{"formula": "MnCrO4", "sg": "Cmcm", "xc": "r2SCAN+U", "net magnetic moment [μB/atom]": 0.8, "measured": "Mn0.5Cr0.5O2 (alloy, orthorhombically distorted rutile, CaCl2 type, Pnnm): saturation moment per atom 0.107 μB"}
{"formula": "FeRe2O6", "sg": "P42/mnm", "xc": "r2SCAN", "largest atomic moment [μB]": 3.56, "magnetisation [T]": 0.00, "size of the spin polarisation at Fermi level [%]": 0.0, "lead of parallel spins over the best other order [meV per magnetic atom]": -99.6}
{"formula": "WBPS2", "sg": "P-3m1", "xc": "r2SCAN+rVV10", "density [g/cm³]": 6.11, "cohesive energy [eV/atom]": 5.44}
{"formula": "Ni2TaNaSb2", "sg": "I-42d", "xc": "r2SCAN", "formation energy [eV/atom]": -0.3}
{"formula": "lithium magnesium nitride", "sg": "P42/mmc", "xc": "an optimally tuned hybrid", "calculated band gap [eV]": 4.1, "measured": "LiMgN (alloy, Fm-3m): band gap 3.3 eV"}
{"formula": "Sr3Fe2O5Cl2", "sg": "I4/mmm", "xc": "r2SCAN linear response, Monte Carlo", "Néel temperature by linear response [K]": 577, "measured": "Néel temperature 590 K (by neutron diffraction, on a powder)"}
{"formula": "MnOCl2", "sg": "Immm", "xc": "r2SCAN+rVV10", "volume [Å³/atom]": 17}
{"formula": "HP2OF5", "sg": "P21/m", "xc": "r2SCAN+D4", "net magnetic moment [μB/atom]": 0.0}
{"formula": "In4Sb3P", "sg": "Pmm2", "xc": "HSE06", "calculated band gap [eV]": 0.3}
{"formula": "Mg5Pb2Se7", "sg": "R-3m", "xc": "r2SCAN+rVV10", "formation energy [eV/atom]": -1.2}
{"formula": "Fe9Li7O16", "sg": "P1", "xc": "r2SCAN+U", "density [g/cm³]": 3.73, "energy above competing phases [meV/atom]": 25}
{"formula": "copper manganite", "sg": "I41/amd", "xc": "r2SCAN", "volume [Å³/atom]": 10, "measured": "CuMn2O4 (Fd-3m): volume 10.25 Å³/atom (diffraction)"}
{"formula": "RbHgScF6", "sg": "Pmmm", "xc": "r2SCAN+rVV10", "volume [Å³/atom]": 19}
{"formula": "Co4MgPr", "sg": "F-43m", "xc": "r2SCAN", "formation energy [eV/atom]": 0.1}
{"formula": "Nb3N", "sg": "R-3c", "xc": "r2SCAN", "volume [Å³/atom]": 15}
{"formula": "ScTlCs2Br6", "sg": "Fm-3m", "case": "start: r²SCAN", "xc": "G₀W₀@r2SCAN", "least direct gap by G0W0 from r2SCAN [eV]": 5.37, "excess of the least direct gap over the band gap by G0W0 from r2SCAN [eV]": 0.00}
{"formula": "CoFe2O4", "sg": "P4122", "xc": "HSE06", "calculated least direct gap [eV]": 2.88, "density [g/cm³]": 5.30, "measured": "CoFe2O4 (spinel, Fd-3m): density 5.29 g/cm³ (X-ray density)"}
{"formula": "MoGdO4", "sg": "P2/c", "xc": "PBE", "volume [Å³/atom]": 13}
{"formula": "TlGeBr3", "sg": "Pna21", "xc": "HSE06", "calculated least direct gap [eV]": 2.60}
{"formula": "RuMg6O8", "sg": "Fm-3m", "case": "double counting: following, kelvin: 1200", "xc": "PBEsol+DMFT at 1200 K", "magnetic ions' share of the states at the poorer edge of the gap by DMFT, taken as 0 if there is no gap or a wide band sets it [%]": 69}
{"formula": "Fe3CoCs3O8", "sg": "P1", "case": "transition: Curie", "xc": "r2SCAN+U fit to orders, Monte Carlo", "Curie temperature by the fit to orders [K]": 1143}
{"formula": "LiAl5P4Te2", "sg": "Pmc21", "xc": "r2SCAN", "density [g/cm³]": 3.11, "cohesive energy [eV/atom]": 3.87}
{"formula": "MnNaP", "sg": "P4/nmm", "case": "transition: Néel", "xc": "r2SCAN linear response", "mean-field Néel temperature by linear response [K]": 1330, "Curie-Weiss temperature by linear response [K]": -3061, "magnon bandwidth by linear response [meV]": 163}
{"formula": "IrW2B2", "sg": "Pnnm", "xc": "r2SCAN", "net magnetic moment [μB/atom]": 0.0}
{"formula": "tetragonal palladium(II) oxide", "sg": "P42/mmc", "xc": "PBE", "net magnetic moment [μB/atom]": 0.0}
{"formula": "RuThSe3", "sg": "Pnma", "xc": "r2SCAN+rVV10", "density [g/cm³]": 8.81, "energy above competing phases [meV/atom]": 107, "cohesive energy [eV/atom]": 5.51}
{"formula": "Li2MoCl6", "sg": "R-3", "xc": "r2SCAN+U+rVV10", "largest atomic moment [μB]": 1.46, "magnetisation [T]": 0.12, "lead of parallel spins over the best other order [meV per magnetic atom]": 1}
{"formula": "LiYCdTe3", "sg": "R3m", "xc": "r2SCAN+rVV10", "volume [Å³/atom]": 32}
{"formula": "Rh3Te8", "sg": "R-3", "xc": "PBE", "density [g/cm³]": 7.98, "energy above competing phases [meV/atom]": -8, "cohesive energy [eV/atom]": 3.67, "states at Fermi level [per eV per atom]": 0.32}
{"formula": "Ca3Fe2O5I2", "sg": "I4/mmm", "xc": "r2SCAN", "volume [Å³/atom]": 18}
{"formula": "PdLaKO4", "sg": "P4/nmm", "xc": "HSE06", "calculated band gap [eV]": 0.0}
{"formula": "BaP2N4", "sg": "F-43m", "xc": "r2SCAN", "electronic permittivity by r2SCAN": 4.12}